DFT results

Within r2SCAN+U, Mn$_2$CrSbO$_6$ (space group No. 146) is found to have a formation enthalpy of -2.03 eV/atom.
ZrTaN$_3$ (space group No. 161) was studied in HSE06 hybrid DFT, where its calculated VBM–CBM gap equals 2.64 eV.
Within r2SCAN+U, molybdenum(V) oxide (Mo$_2$O$_5$) (space group No. 65) is found to have a mass per unit volume of 4.87 g/cm^3, an energy relative to the most stable decomposition products of 65 meV atom⁻¹ and an electronic density of states at the Fermi level N(E$_F$) of 0.12 per eV per atom.
AuAlS$_2$ (space group No. 166) was studied in r2SCAN meta-GGA, where its ε$_∞$ (r2SCAN) equals 7.12.
Within r2SCAN meta-GGA, Cu3Ru4O12 (space group Im-3) is found to have a mean atomic volume of 10.4 Å³ per atom.
iridium(IV) sulfide (IrS$_2$) (space group No. 58) was studied in r2SCAN meta-GGA (remark: the magnetic order is undecided), where its magnetic moment per atom equals 0.00 μB per atom.
K$_2$MnO$_2$ (space group No. 71) was studied in r2SCAN meta-GGA, where its mean atomic volume equals 16.2 Å³ per atom.
Within r2SCAN meta-GGA, A-type gadolinia is found to have a mean atomic volume of 14.2 Å³ per atom. When Gd2O3 (Ia-3) is measured, the volume is 15.80 Å³/atom (293 K, diffraction).
CaNi$_3$Sn$_2$ (space group No. 189) was studied in r2SCAN meta-GGA, where its formation enthalpy equals -0.35 eV/atom.
RbF$_3$ (space group No. 166) was studied in DD-r2SCANH with spin-orbit coupling, where its calculated VBM–CBM gap equals 7.61 eV.
VMoF$_6$ (space group No. 74) was studied in r2SCAN+U, where its mass per unit volume equals 2.84 g/cm^3 and its energy relative to the most stable decomposition products equals 25 meV atom⁻¹.
Within r2SCAN meta-GGA, ThIrPtSi2 (space group P4/nmm) is found to have an incompressibility of 196 GPa.
Within r2SCAN meta-GGA, Fe$_4$NiZnB$_4$ (space group No. 25) is found to have a magnetic moment per atom of 0.00 μB per atom.
Within GGA-PBE, CuSe$_2$S$_7$ (space group No. 5) (spin-restricted) is found to have a mean atomic volume of 37.3 Å³ per atom.
Within GGA-PBE, Li$_2$AlBS$_4$ (space group No. 7) is found to have a mass per unit volume of 2.11 g/cm^3 and an atomization energy per atom of 4.17 eV/atom.
beta-gold monoselenide (space group No. 12) was studied in r2SCAN+rVV10, where its mass per unit volume equals 10.00 g/cm^3, its energy relative to the most stable decomposition products equals 30 meV atom⁻¹, its atomization energy per atom equals 3.32 eV/atom and its electronic density of states at the Fermi level N(E$_F$) equals 0.14 per eV per atom.
GdGa2 (space group P6/mmm) was studied in GGA-PBE, where its formation enthalpy equals -0.65 eV/atom. In experiments on GdGa2 (P6/mmm), the formation enthalpy is -0.7545 eV/atom (high-temperature direct synthesis calorimetry).
CuMnVO$_4$ (space group No. 63) was studied in GGA-PBE, where its formation enthalpy equals -1.67 eV/atom.
Nb$_4$NiSi (space group No. 125) (spin-restricted) was studied in r2SCAN meta-GGA, where its mass per unit volume equals 7.95 g/cm^3, its atomization energy per atom equals 6.29 eV/atom and its electronic density of states at the Fermi level N(E$_F$) equals 0.534 per eV per atom.
lanthanum oxytelluride (La$_2$O$_2$Te) (space group No. 139) was studied in r2SCAN+rVV10, where its shear elastic modulus equals 38 GPa and its modulus of elasticity in tension equals 98 GPa.
BiMg2AlS5 (space group P3m1) was studied in r2SCAN meta-GGA, where its ε$_∞$ (r2SCAN) equals 6.06.
RbCaAs (space group No. 187) was studied in HSE06 hybrid DFT, where its calculated min. direct gap equals 0.72 eV.
CsKSe (space group Imma) was studied in GGA-PBE, where its formation enthalpy equals -0.99 eV/atom.
LiTlTe (space group Pnma) was studied in r2SCAN+rVV10, where its formation enthalpy equals -0.74 eV/atom.